crystal, space group, case, lab value, functional, mean atomic volume [Å^3/atom]
MnO (manganese(II) oxide), "R-3m, rhombohedral", -1.5% biaxial strain parallel to (0001), unstrained MnO (Fm-3m): volume = 10.97 Å³/atom (diffraction), rigid-ion Morse (force field), 10.7